triiron boride (Fe3B) (Pnma, #62) by PBEsol+DMFT -> computed electronic band gap 0.0 eV
Pt2SnHfS8 (C2/m, #12), C2/m ordered phase, 33% dissimilar pairs by HSE06 -> computed electronic band gap 1.7 eV
cesium arsenate (Cs3AsO4) (Imm2, #44) by B1WC -> computed electronic band gap 4.8 eV
FeB2 (P6/mmm), on the lattice of AlB2 by r2SCAN -> computed electronic band gap 0.0 eV
pyrochlore calcium pyrotantalate, -1% strain applied along the [110] axis by DD-RSH-CAM -> computed electronic band gap 4.5 eV
NbVO4 (P-4m2, #115) by MGGAC -> computed electronic band gap 0.2 eV
iron platinum (FePt) (Pm-3m, #221) by PBEsol (remark: not the ground state) -> computed electronic band gap 0.0 eV; vs experimental value: FePt (P4/mmm): band gap 0 eV (metallic, no gap)
C2F3N (Cmc2_1, #36), P = 3 GPa by r2SCANh -> computed electronic band gap 8.3 eV
Sc2Ag2Te3Se (Pc, #7) by r2SCAN0 -> computed electronic band gap 3.3 eV
ordered NbMo2.5W2.5 (P2/c, #13), biaxially strained by +1% in the (001) plane by PBEsol -> computed electronic band gap 0.0 eV
tetragonal lanthanum vanadate (I4_1/amd, #141), biaxially strained by +1.5% in the (001) plane by PBEsol -> computed electronic band gap 3.0 eV; vs experimental value: LaVO4 (P21/c): optical gap 3.4 eV (roughly, from a Tauc plot that assumes an indirect gap, at room temperature, by diffuse reflectance, on a polycrystal)
stannite Cu2HgGeS4 (I-42m), -3% biaxial strain in the (110) plane by HSE06 -> computed electronic band gap 1.1 eV; vs experimental value: unstrained Cu2HgGeS4 (high-temperature orthorhombic, Pmn21): band gap 1.6 eV